Computed values

Calculations on monoclinic Ga3B3As2Sb4 in Cm with PET-OMAD-S (machine-learned potential) (remark: without LO-TO splitting) yield a highest zone-center phonon of 577 cm-1.
With PBE, we obtain for rhombohedral Ta2CGe in R-3m a density of states within about 0.2 eV of the Fermi level of 0.571 states/eV per atom and a mean Fermi velocity of 5.727 10⁵ m/s.
Experimentally, SnBaGe3O9 (P-6c2) at ambient pressure has a volume of 15.04 Å³/atom (diffraction). Calculations on hexagonal SnBaGe3O9 in P-6c2 (at 8 gigapascals) with PBEsol yield a volume of 14.3 Å³/atom.
With MACE-MPA-0 (machine-learned potential), we obtain for monoclinic GaScBN3 in Cm a formation energy of -0.81 eV/atom.
With r2SCAN, we obtain for In6AlGaSe8 in Amm2 a hole mass (harmonic mean over directions) of 0.439 m_e.
With PBE, we obtain for monoclinic VTi3O8 in Cm (under biaxial strain of -1.5% in the (001) plane) a longest distance from V to its first shell of neighbours of 1.664 Å and a strain normal to the (001) plane of 1.512 %.
Calculations on trigonal NbMnP2 in P-3m1 with PET-OMat-S (machine-learned potential) yield an elastic constant C44 of 169.0 GPa, a Poisson's ratio (Hill average) of 0.235, a longitudinal speed of sound in a polycrystal of 6.636 km/s, a transverse speed of sound in a polycrystal of 3.905 km/s and an elastic Debye temperature of 525.7 K.
With r2SCAN, we obtain for orthorhombic SiO2 in Imma (remark: doubtful) a hole mass (harmonic mean over directions) of 1.897 m_e.
With PET-MAD-S 1.6 (machine-learned potential), we obtain for hexagonal MoB2 in P6_3/mmc (uniaxial strain ∥ [1-100]: +1.5%) an energy relative to the unstrained cell of 2.944 meV/atom and a uniaxial stress, positive in tension of 6.776 GPa.
With LDA, we obtain for Cs2HfI6 in Fm-3m a calculated band gap of 2.08 eV.
Calculations on tetragonal Pb2SbI in P4/mmm with PBE (remark: without LO-TO splitting) yield a highest zone-center phonon of 99 cm-1.
With PBE, we obtain for Cd2ZnSe3 in P3m1 (remark: doubtful: it includes the strain energy of another functional's geometry) a formation energy of -0.61 eV/atom.
With PBEsol, we obtain for trigonal ordered In0.5Al0.5Sb in P3m1 (remark: without LO-TO splitting) a highest zone-center phonon of 305 cm-1.
Calculations on orthorhombic SnGe2O6 in C222 with SCAN (remark: doubtful) yield a hole mass (harmonic mean over directions) of 3.728 m_e.
With LDA, we obtain for CdSnO2 in P4/nmm a hole mass (harmonic mean over directions) of 0.642 m_e.
Calculations on TaW2Nb in F-43m (on the lattice of TaW2Mo) with PBEsol yield a density of states within about 0.2 eV of the Fermi level of 0.619 states/eV per atom, a mean Fermi velocity of 7.502 10⁵ m/s, a Drude plasma energy (mean over directions) of 8.296 eV and a resistivity times mean free path, ρλ (mean over directions) of 6.332 10⁻¹⁶ Ω m².
In experiments on unstrained MgSe (halite type, Fm-3m), the refractive index is 2.48 (at 589 nm). In experiments on unstrained MgSe (rock salt, Fm-3m), the electronic permittivity is 5.9. Calculations on rock-salt MgSe in Fm-3m (-0.75% uniaxial strain along [110]) with r2SCAN yield a lowest optical phonon at the zone centre (negative if imaginary) of 177.9 cm⁻¹, a mean electronic relative permittivity of 5.757 and a long-wavelength refractive index (mean over directions) of 2.399.
Calculations on rhombohedral Ag4NaSb2 in R-3m with PBEsol yield a lattice constant a of 4.637 Å, a lattice constant c of 24.68 Å, a density of 7.566 g/cm³ and a mean distance to the nearest neighbour of 2.856 Å.
When TiBaO3 (R3m) is measured, the static permittivity is 500 (trigonal, 173 to 203 K, approximate, below 1e8 Hz). Calculations on rhombohedral TiBaO3 with PBEsol yield a static dielectric constant of 48.8.
With PET-OMAD-S (machine-learned potential), we obtain for orthorhombic ordered MoSi1.5Ge0.5 in Amm2 a volume of 13.7 Å³/atom.
Calculations on rhombohedral GeSi2C2 in R3m with GFN1-xTB (tight binding) (remark: doubtful: it relaxed to a cell whose proportions differ from the given one's by over 8%; without LO-TO splitting) yield a highest zone-center phonon of 952 cm-1.
In experiments on HgS (cinnabar, P3121), the highest zone-centre phonon is 347.6 cm⁻¹ (powder, Raman spectroscopy). Calculations on wurtzite HgS in P6_3mc with PET-MAD-S 1.6 (machine-learned potential) (remark: without LO-TO splitting) yield a highest zone-center phonon of 278 cm-1.
Calculations on tetragonal Ti2LaKO6 in P4/mmm with PBE (remark: without LO-TO splitting) yield a highest zone-center phonon of 707 cm-1.
Calculations on FeCo2Si in Fm-3m with PET-OMat-S (machine-learned potential) yield a longitudinal speed of sound in a polycrystal of 6.016 km/s, a transverse speed of sound in a polycrystal of 2.956 km/s and an elastic Debye temperature of 443.2 K.
With r2SCAN, we obtain for trigonal ReMo in P3m1 (at 16 gigapascals) a density of states within about 0.2 eV of the Fermi level of 1.029 states/eV per atom and a mean Fermi velocity of 4.013 10⁵ m/s.
With rev-vdW-DF2, we obtain for orthorhombic PHF2 in P2_12_12_1 (under biaxial strain of -1% in the (001) plane) (remark: doubtful) an electron effective mass of 0.97 m_e.
With PBEsol, we obtain for Lu4Ag2LiCuS8 in Cm (-2.25% biaxial strain in the (001) plane, other dimensions held) (remark: doubtful) an electron effective mass of 0.72 m_e.
With rev-vdW-DF2, we obtain for rhombohedral In4C2Sn in R3m a volume of 21.5 Å³/atom.
Calculations on tetragonal Ni3Pd3FeMn in P-4m2 (under biaxial strain of -1% in the (001) plane) with PET-OMat-S (machine-learned potential) yield an energy relative to the unstrained cell of 1.764 meV/atom and a mean in-plane stress, positive in tension of -2.228 GPa.
Calculations on BaMoS3 in P63/mmc (-0.8% biaxial strain in the (11-20) plane) with PBEsol yield a magnetic moment of 0.25 μB/atom.
Calculations on fluorite-type CoSi2 in Fm-3m (+1% uniaxial strain along [111]) with PBE (remark: without LO-TO splitting) yield a highest zone-center phonon of 329 cm-1.
With rSCAN, we obtain for trigonal ordered Ga0.5Al0.5P in P3m1 a volume of 20.3 Å³/atom.